MgCoTi2O6 (R3); DFT-LDA; largest spin moment on one atom: 2.476 μB
CeCoSn (P4/nmm); DFT (PBEsol); largest spin moment on one atom: 0.934 μB
ilmenite NiTiO3 (R-3); DFT (PBEsol) (remark: not the ground state); largest spin moment on one atom: 1.478 μB; vs measured: ordered moment = 2.25 μB (for Ni)
MnPS3 (C2/m); vdW-DF; largest spin moment on one atom: 4.366 μB; vs measured: ordered moment = 4.43 μB (for Mn, by neutron diffraction)
TiSiC2 (R3m, #160), boron at the carbon position (next to 1 Si and 3 Ti), 1 in 14; DFT (PBEsol); largest spin moment on one atom: 0.215 μB
LaBi2FeO6 (R3, #146); DFT (r2SCAN); largest spin moment on one atom: 3.871 μB
nickel gallium sulfide (NiGa2S4), 2D form; DFT (PBE); largest spin moment on one atom: 1.294 μB
KNbO3 (Pm), neutral Nb vacancy, 30-atom cell; DFT (PBE); largest spin moment on one atom: 0.537 μB
MgMnTe2 (P-4m2, #115); PBE0; largest spin moment on one atom: 4.471 μB
rock-salt nickel oxide; hybrid DFT (HSE06) (remark: not the ground state); largest spin moment on one atom: 1.743 μB; vs measured: ordered moment = 1.77 μB (for Ni)
ZB gallium arsenide, iron at the gallium position, 1 in 16; LDA+U; largest spin moment on one atom: 3.606 μB
perovskite KNiF3 (Pm-3m), Ba substituting for K, 25% Ba; DFT (r2SCAN); largest spin moment on one atom: 1.592 μB
TiCrI6 (R3), sheet, 3 layers; r2SCAN+rVV10; largest spin moment on one atom: 3.152 μB
titanium tribromide (TiBr3) (P-1, #2), 2D form, 1 layer; DFT-LDA; largest spin moment on one atom: 1.059 μB
sodium manganese dioxide (NaMnO2) (P2/c, #13); DFT (PBE); largest spin moment on one atom: 3.055 μB; vs measured: NaMnO2 (C2/m): ordered moment = 2.92 μB (for Mn)
alpha-titanium trichloride, 2D form, 2 layers; DFT-LDA; largest spin moment on one atom: 0.721 μB
Cs4NaLiCo2F12 (R3m, #160); PBE+U; largest spin moment on one atom: 3.257 μB
ilmenite-type MnNiO3; DFT (r2SCAN) (remark: not the ground state); largest spin moment on one atom: 3.022 μB; vs measured: ordered moment = 2.2 μB (for Mn, neutron diffraction)
copper metavanadate (CuV2O6) (P-1, #2), (100) surface, 13.8 Å film; LDA+U; largest spin moment on one atom: 0.631 μB
ilmenite-type cobalt titanate; PBEsol+U; largest spin moment on one atom: 2.634 μB; vs measured: ordered moment = 3.08 μB (for Co, at 1.5 K, by neutron diffraction, on a powder)
In2AlGaO6 (R3), Zn substituting for In (site 2 of 2), 25% Zn; DFT (PBEsol); largest spin moment on one atom: 0.108 μB
Cs2AgTiF6 (Fm-3m, #225); RPBE; largest spin moment on one atom: 0.905 μB
VPtS4 (P-3m1, #164); hybrid DFT (HSE06); largest spin moment on one atom: 1.276 μB
InFe3O4Cl4, 2D form; DFT (PBE) (remark: not the ground state); largest spin moment on one atom: 3.644 μB
nickel bromide (NiBr2) (R-3m, #166); DFT-LDA; largest spin moment on one atom: 1.344 μB; vs measured: ordered moment = 2 μB (for Ni)
chromium(II) fluoride (CrF2) (P21/c, #14), (001) surface, 9.4 Å film; DFT (PBEsol); largest spin moment on one atom: 3.079 μB
ordered Cd0.25Mg0.75F2 (C2/m, #12), oxygen at the fluorine position (site 3 of 3), 12.5% O; DFT (r2SCAN) (remark: doubtful); largest spin moment on one atom: 0.753 μB
orthorhombic CrVO4 (Cmcm), (110) surface, 4.6 Å film; DFT (PBEsol); largest spin moment on one atom: 2.207 μB
EuGa4 (I4/mmm, #139); DFT (PBE); largest spin moment on one atom: 6.564 μB
GeCr2SiTe6 (R3); r2SCAN+rVV10; largest spin moment on one atom: 3.246 μB
Cs2NaFeF6 (Fm-3m), (110) surface, 12.3 Å film; DFT (PBEsol); largest spin moment on one atom: 4.119 μB
Na4CuPdF8 (P-1, #2); hybrid DFT (HSE06); largest spin moment on one atom: 0.808 μB